* wurtzite BeO, at p = 20 GPa: PBEsol K$_{0}$ 292 GPa; vs lab value: BeO (P63mc) at ambient pressure: bulk modulus = 240 GPa
* half-Heusler MgPdSb (space group F$\bar{4}$3m, #216): PBEsol K$_{0}$ 91 GPa
* YScInN$_{3}$ (space group I4mm, #107): PBEsol K$_{0}$ 178 GPa
* LaCu$_{2}$ (space group P6/mmm, #191): WC K$_{0}$ 82 GPa
* PdAgSnSb (space group P3m1, #156): r2SCAN K$_{0}$ 78 GPa
* Ta$_{2}$RhAl$_{5}$ (space group P4/mmm, #123): PBEsol K$_{0}$ 152 GPa
* CoTi$_{3}$ (space group P4/mmm, #123): PET-OMat-S (machine-learned potential) K$_{0}$ 128 GPa
* In$_{2}$AlNAs$_{2}$ (space group I$\bar{4}$m2, #119): PET-MAD-S 1.6 (machine-learned potential) K$_{0}$ 79 GPa
* antifluorite Ca$_{2}$Si: PBE K$_{0}$ 37 GPa
* niningerite (MgS): PBE K$_{0}$ 74 GPa; vs lab value: bulk modulus = 78.9 GPa (powder, high-pressure equation of state)
* ordered Ga$_{0.5}$Al$_{0.5}$N (space group P4/mmm, #123), uniaxially strained by +0.75% along [110]: PBEsol K$_{0}$ 245 GPa
* Cs$_{2}$HfI$_{6}$ (space group Fm$\bar{3}$m, #225): optB88-vdW K$_{0}$ 13 GPa
* Pt$_{2}$CuAl (space group P4/mmm, #123): PBEsol K$_{0}$ 222 GPa
* c-BN, -1% biaxial strain parallel to (111): PBEsol K$_{0}$ 412 GPa; vs lab value: unstrained BN (zinc blende, F-43m): bulk modulus = 400 GPa (Brillouin scattering)
* vacancy-ordered double perovskite Rb$_{2}$SnCl$_{6}$: PBEsol K$_{0}$ 13 GPa
* rock-salt LuS (space group Fm-3m): MACE-MPA-0 (machine-learned potential) K$_{0}$ 104 GPa
* LiRhIn$_{2}$ (space group Fm$\bar{3}$m, #225): LDA K$_{0}$ 118 GPa
* CsK3Br4 (space group Pm-3m): PBE K$_{0}$ 13 GPa
* B2NP (space group P-4m2): PBEsol K$_{0}$ 232 GPa
* AlYO$_{3}$ (space group P3m1, #156): PBEsol K$_{0}$ 102 GPa; vs lab value: AlYO3 (GdFeO3-type perovskite, Pnma): bulk modulus = 192 GPa (isothermal, from high-pressure compression)
* cubic AlSb: PBEsol K$_{0}$ 54 GPa; vs lab value: bulk modulus = 58.2 GPa
* GaBP$_{2}$ (space group P3m1, #156): PBEsol K$_{0}$ 112 GPa
* fcc NbH$_{2}$: PBE K$_{0}$ 179 GPa
* Nb2CSi (space group P-6m2): PET-OMAD-S (machine-learned potential) K$_{0}$ 196 GPa
* ε-FeSi (space group P2$_{1}$3, #198): PET-OMAD-S (machine-learned potential) K$_{0}$ 213 GPa; vs lab value: bulk modulus = 184.7 GPa (B20, powder, 300 K, X-ray diffraction in diamond anvil cell)
* B1 AlN: LDA K$_{0}$ 277 GPa; vs lab value: bulk modulus = 221 GPa (rocksalt)
* Hf$_{2}$TaC$_{2}$N (space group P$\bar{3}$m1, #164): r2SCAN K$_{0}$ 283 GPa
* CaPd (space group Pm$\bar{3}$m, #221), same cell size and shape as CaCd: PBE K$_{0}$ 15 GPa
* rock-salt KCl (space group Fm$\bar{3}$m, #225): PBE K$_{0}$ 17 GPa; vs lab value: bulk modulus = 17.4 GPa (rocksalt, 293 K)
* BeZnS$_{2}$ (space group P3m1, #156), -1.5% biaxial strain parallel to (0001): PBEsol K$_{0}$ 93 GPa
* ordered Ta$_{0.5}$Nb$_{0.5}$C (space group P4/nmm, #129), superlattice with a 2 + 2 repeat: MACE-MPA-0 (machine-learned potential) K$_{0}$ 355 GPa
* zinc-blende AlAs (space group F-43m), +2.25% uniaxial strain along [111]: PBEsol K$_{0}$ 68 GPa; vs lab value: unstrained AlAs (zincblende, F-43m): bulk modulus = 77 GPa